CaCuO2 (P4/mmm) | revPBE | near-Fermi-level density of states (DOS, window half-width ≈ 0.2 eV) 0.181 states/eV per atom | Fermi velocity averaged over the Fermi surface 6.571 10⁵ m/s
TiCu (P-6m2, no. 187) | PBE (remark: doubtful: it includes the strain energy of another functional's geometry) | heat of formation 0.12 eV per atom; vs measured: TiCu (P4/nmm): formation enthalpy = -22.2 kJ/mol, or -0.115 eV/atom (powder, calorimetry)
GaN | PBE | K0 171 GPa; vs measured: bulk modulus = 188 GPa (hexagonal)
PdRuSi2 (P21/m, no. 11), +2% biaxial strain parallel to (001) | PBE | total energy per atom referenced to zero strain 9.993 meV/atom | mean in-plane stress (negative in compression) 5.554 GPa
YBa2NbO6 (P4/mmm) | PBEsol (remark: without LO-TO splitting) | highest-frequency Γ mode without LO–TO splitting 756 cm-1; vs measured: YBa2NbO6 (Fm-3m): highest zone-centre phonon = 806 cm⁻¹ (powder, Raman)
MnTiN2 (P63/mmc, no. 194) | revPBE (remark: not the ground state) | near-Fermi-level density of states (DOS, window half-width ≈ 0.2 eV) 0.713 states/eV per atom | spin polarization near the Fermi level 14.43 % | maximum site-projected spin moment 2.323 Bohr magnetons
Ti5TaAl2C4 (P3m1, no. 156), +2.4% biaxial strain parallel to (0001) | r2SCAN | near-Fermi-level density of states (DOS, window half-width ≈ 0.4 eV) 0.301 states/eV per atom | total energy per atom referenced to zero strain 18.00 meV/atom | mean in-plane stress (negative in compression) 9.263 GPa
MnFe3Ni12 (P4/mmm, no. 123), -0.8% biaxial strain parallel to (001) | PBEsol | near-Fermi-level density of states (DOS, window half-width ≈ 0.4 eV) 0.842 states/eV per atom | spin polarization near the Fermi level -37.85 % | maximum site-projected spin moment 3.098 Bohr magnetons | total energy per atom referenced to zero strain 1.338 meV/atom | mean in-plane stress (negative in compression) -2.479 GPa
Zr (Fm-3m) | PBEsol (remark: doubtful) | atomic volume 22.3 Å^3/atom; vs measured: Zr (Im-3m): volume = 23.72 Å³/atom (diffraction)
Ge2SiN4 (Pm, no. 6) | HSE06@PBE | calculated E_gap 4.42 eV
YTi2Pb2Sb (P4mm, no. 99), at 2 GPa | PBE | calculated E_gap 0.00 eV
LiAgClBr (P4/mmm, no. 123) | MACE-MPA-0 (machine-learned potential) | heat of formation -1.10 eV per atom
ordered Ga0.5Al0.5BN2 (P3m1, no. 156), at 2 GPa | rev-vdW-DF2 | length of lattice vector a 2.747 angstrom | unit-cell edge length c 12.28 angstrom | ρ_calc 3.607 g/cm³ | mean distance to the closest neighbouring atom 1.689 angstrom | shortest N–X distance (X in the first shell) 1.587 angstrom | distance from nitrogen to the furthest atom in its first coordination sphere 1.826 angstrom
ordered Sc0.5In0.5N (R-3m, no. 166) | PBE | length of lattice vector a 3.286 angstrom | unit-cell edge length c 15.77 angstrom | ρ_calc 6.346 g/cm³ | mean distance to the closest neighbouring atom 2.288 angstrom | shortest In–X distance (X in the first shell) 2.348 angstrom | distance from indium to the furthest atom in its first coordination sphere 2.348 angstrom
ScVBr6 (P-31m), +1% uniaxial strain along [1-100] | optB88-vdW | calculated E_gap 0.00 eV
KMgAs (P4/nmm, no. 129) | PBE0@PBE | calculated smallest direct gap 2.615 eV
4H-SiC (P63mc), +1% biaxial strain in the (10-10) plane, other dimensions held | PBEsol | calculated E_gap 1.99 eV; vs measured: unstrained SiC (4H, P63mc): band gap = 3.26 eV (below 5 K)
CdNiCl4 (C2/m, no. 12), ε_[010] = -1.2%, uniaxial | rVV10 (remark: without LO-TO splitting) | highest-frequency Γ mode without LO–TO splitting 243 cm-1
HfSnS2Te2 (P3m1, no. 156), -1% biaxial strain parallel to (0001) | PBE+D3(BJ) | calculated E_gap 0.00 eV
Ti3Ta3Al2C4 (P3m1) | PBE | near-Fermi-level density of states (DOS, window half-width ≈ 0.4 eV) 0.318 states/eV per atom
CaTi2SnO6 (Fm-3m, no. 225) | MACE-MPA-0 (machine-learned potential) | atomic volume 12.1 Å^3/atom
Sc2TiSiO7 (Cm, no. 8), ε_[100] = -0.5%, uniaxial | PBEsol | total energy per atom referenced to zero strain 0.225 meV/atom | stress along the uniaxial loading direction (positive for tension) -1.051 GPa
Ti2Ru4PtAl3 (R3m, no. 160), ε_[0001] = +3%, uniaxial | r2SCAN | atomic volume 14.1 Å^3/atom
hcp Co, ε_[0001] = +2%, uniaxial | PBE | near-Fermi-level density of states (DOS, window half-width ≈ 0.2 eV) 0.859 states/eV per atom | Fermi velocity averaged over the Fermi surface 3.773 10⁵ m/s | spin polarization near the Fermi level -66.39 % | maximum site-projected spin moment 1.690 Bohr magnetons; vs measured: unstrained Co (P63/mmc): ordered moment = 1.72 μB (for Co, 0 K, neutron diffraction)